First-principles data

With rVV10, we obtain for CrNbS₄ (space group P-6m2, No. 187) (at 6 gigapascals) (remark: doubtful) a density of states within about 0.2 eV of the Fermi level of 0.466 states/eV per atom.
With GGA-PBEsol, we obtain for HfZr2N3 (space group I4/mmm) (+1% biaxial strain in the (100) plane) (remark: doubtful: the k-mesh, or the interpolation on it, may be too coarse) a density of states within about 0.2 eV of the Fermi level of 0.309 states/eV per atom.
With PBE+D3, we obtain for Cu₆AlGa (space group Pmm2, No. 25) (at 5 gigapascals) a density of states within about 0.2 eV of the Fermi level of 0.303 states/eV per atom.
Calculations on VWCN (space group R3m, No. 160) with RPBE yield a density of states within about 0.2 eV of the Fermi level of 0.452 states/eV per atom and a mean Fermi velocity of 4.435 10⁵ m/s.
With r²SCAN, we obtain for RuMo₂Si₆ (space group P-3m1, No. 164) (at 1.5 gigapascals) a density of states within about 0.2 eV of the Fermi level of 0.511 states/eV per atom.
With GGA-PBE, we obtain for RhCoAl₂ (space group P4/mmm, No. 123) a density of states within about 0.2 eV of the Fermi level of 0.380 states/eV per atom and a mean Fermi velocity of 3.732 10⁵ m/s.
With GGA-PBE, we obtain for Li2PbSi (space group P63/mmc) (remark: doubtful) a density of states within about 0.2 eV of the Fermi level of 0.364 states/eV per atom.
With MS2, we obtain for VPt₂Se₄Te₂ (space group P-3m1, No. 164) a density of states within about 0.2 eV of the Fermi level of 0.340 states/eV per atom, a spin polarisation near the Fermi level of 49.71 % and a largest spin moment on one atom of 1.761 μB.
Calculations on a sheet of TiSnSe4 with GGA-PBE (remark: doubtful) yield a density of states within about 0.2 eV of the Fermi level of 0.209 states/eV per atom.
With LDA, we obtain for PtNi₃Ge₂Si₂ (space group Pm, No. 6) ((001) plane strained biaxially by +1.5%) a density of states within about 0.2 eV of the Fermi level of 0.300 states/eV per atom.
With GGA-PBE, we obtain for Hf₄WC₅ (space group R-3m, No. 166) (under uniaxial strain of +2.4% in the [0001] direction) a density of states within about 0.2 eV of the Fermi level of 0.183 states/eV per atom, an energy relative to the unstrained cell of 9.778 meV/atom and a uniaxial stress, positive in tension of 11.13 GPa.
Calculations on Ru2CoPtAl4 (space group Cmmm) with LDA yield a density of states within about 0.2 eV of the Fermi level of 0.415 states/eV per atom and a largest spin moment on one atom of 0.000 μB.
Calculations on ScTaMgAs (space group Pmmn, No. 59) with r²SCAN yield a density of states within about 0.2 eV of the Fermi level of 0.609 states/eV per atom.
With r²SCAN, we obtain for LaFeSi (space group P4/nmm, No. 129) (under uniaxial strain of -0.5% in the [110] direction) a density of states within about 0.2 eV of the Fermi level of 0.905 states/eV per atom, an energy relative to the unstrained cell of 0.307 meV/atom and a uniaxial stress, positive in tension of -0.945 GPa.
When NbC (Fm-3m) is measured, the shear modulus is 167 GPa (average shear modulus), the Young's modulus is 580 GPa, the C11 is 620 GPa (rock salt, single crystal) and the C12 is 200 GPa (rock salt, single crystal). Calculations on rock-salt NbC (space group Fm-3m) with GGA-PBE yield a density of states within about 0.2 eV of the Fermi level of 0.371 states/eV per atom, a mean Fermi velocity of 7.994 10⁵ m/s, a shear modulus (Hill average) of 203.1 GPa, a Young's modulus (Hill average) of 497.8 GPa, an elastic constant C11 of 662.1 GPa and an elastic constant C12 of 121.9 GPa.
Calculations on anti-CdI2-type Ti₂O with GGA-PBEsol yield a density of states within about 0.2 eV of the Fermi level of 0.365 states/eV per atom, a mean Fermi velocity of 3.631 10⁵ m/s, a Drude plasma energy (mean over directions) of 3.617 eV, a Drude plasma energy (along c) of 4.661 eV, a resistivity times mean free path, ρλ (mean over directions) of 16.31 10⁻¹⁶ Ω m² and a resistivity times mean free path, ρλ (in the basal plane) of 22.41 10⁻¹⁶ Ω m².
Calculations on Sr₂VSnS₆ (space group P-3m1, No. 164) with GGA-PBEsol yield a density of states within about 0.2 eV of the Fermi level of 0.349 states/eV per atom, a spin polarisation near the Fermi level of 94.37 % and a largest spin moment on one atom of 1.064 μB.
With revPBE+D3(BJ), we obtain for Cu₃PSb (space group P-6m2, No. 187) (at 5 gigapascals) a density of states within about 0.2 eV of the Fermi level of 0.647 states/eV per atom.
In the lab, MnS (α, Fm-3m) at ambient pressure shows an ordered moment of 5 μB (for Mn, low temperature, neutron diffraction). Calculations on MnS (space group P6₃/mmc, No. 194) (at 2 gigapascals) with LDA yield a density of states within about 0.2 eV of the Fermi level of 0.595 states/eV per atom, a mean Fermi velocity of 3.758 10⁵ m/s, a spin polarisation near the Fermi level of -21.46 % and a largest spin moment on one atom of 1.948 μB.
Calculations on Ru₃Co₂Ga₅ (space group R-3m, No. 166) ((0001)-plane biaxial strain: +3%, cell clamped out of plane) with LDA (remark: doubtful) yield a density of states within about 0.2 eV of the Fermi level of 0.667 states/eV per atom.
With LDA, we obtain for Ta₄C₅ (space group I4/m, No. 87) ((001)-plane biaxial strain: +2%, cell clamped out of plane) a density of states within about 0.2 eV of the Fermi level of 0.367 states/eV per atom.
Calculations on CoCrGe2 (space group P21) (-3% uniaxial strain along [001]) with GGA-PBE yield a density of states within about 0.2 eV of the Fermi level of 0.737 states/eV per atom, a spin polarisation near the Fermi level of -12.71 %, a largest spin moment on one atom of 0.868 μB, an energy relative to the unstrained cell of 7.061 meV/atom and a uniaxial stress, positive in tension of -5.946 GPa.
Calculations on a two-dimensional crystal of TiSTe (+3% uniaxial strain along the shortest lattice vector, other dimensions fixed) with r²SCAN (remark: doubtful) yield a density of states within about 0.2 eV of the Fermi level of 0.224 states/eV per atom.
Calculations on Ag₃Sb (space group Pmmn, No. 59) ((010) plane strained biaxially by +2%) with GGA-PBEsol yield a density of states within about 0.2 eV of the Fermi level of 0.232 states/eV per atom, an energy relative to the unstrained cell of 5.644 meV/atom and a mean in-plane stress, positive in tension of 2.388 GPa.
With GGA-PBE, we obtain for ZrTiGe₂Si₂ (space group F222, No. 22) a density of states within about 0.2 eV of the Fermi level of 0.367 states/eV per atom.
Calculations on Hf₃TiB₄ (space group Cmmm, No. 65) with optB86b-vdW yield a density of states within about 0.2 eV of the Fermi level of 0.530 states/eV per atom.
Calculations on LaHg₃ (space group Pm-3m, No. 221) with GGA-PBEsol yield a density of states within about 0.2 eV of the Fermi level of 1.105 states/eV per atom, a mean Fermi velocity of 3.874 10⁵ m/s, a shear modulus (Hill average) of 16.75 GPa, a Young's modulus (Hill average) of 45.96 GPa, an elastic constant C11 of 72.14 GPa and an elastic constant C12 of 53.75 GPa.
With GGA-PBE, we obtain for CdGeN₂ (space group R3m, No. 160) ((0001) plane strained biaxially by -1%) a density of states within about 0.2 eV of the Fermi level of 0.125 states/eV per atom, an energy relative to the unstrained cell of 1.754 meV/atom and a mean in-plane stress, positive in tension of -2.046 GPa.
Calculations on LiGeSi (space group R3m) with TPSS yield a density of states within about 0.2 eV of the Fermi level of 0.285 states/eV per atom and a mean Fermi velocity of 7.634 10⁵ m/s.
In the lab, IrAl (Pm-3m) at ambient pressure shows a melting point of 2393 K (phase-diagram study by thermal analysis). With r²SCAN, we obtain for B2 IrAl (space group Pm-3m) (at 2.5 GPa) a density of states within about 0.2 eV of the Fermi level of 0.226 states/eV per atom, a mean Fermi velocity of 5.136 10⁵ m/s and a melting point of 2787 K.
With r2SCAN+rVV10, we obtain for ZnSiN₂ (space group P-6m2, No. 187) a density of states within about 0.2 eV of the Fermi level of 0.362 states/eV per atom and a mean Fermi velocity of 3.583 10⁵ m/s.
With revTPSS, we obtain for VNbCN (space group R3m, No. 160) (in the unit cell of TaNbCN) a density of states within about 0.2 eV of the Fermi level of 0.475 states/eV per atom and a mean Fermi velocity of 4.146 10⁵ m/s.